Computed values

ordered Ge0.0625Si0.9375C [Pm, #6] was studied in r2SCAN+rVV10, where its mean atomic volume equals 10.4 Å^3/atom.
Within r2SCAN+rVV10, antifluorite Rb2O [Fm-3m] is found to have a mean atomic volume of 25.0 Å^3/atom. As measured, Rb2O (Fm-3m) has a volume of 25.52 Å³/atom (diffraction).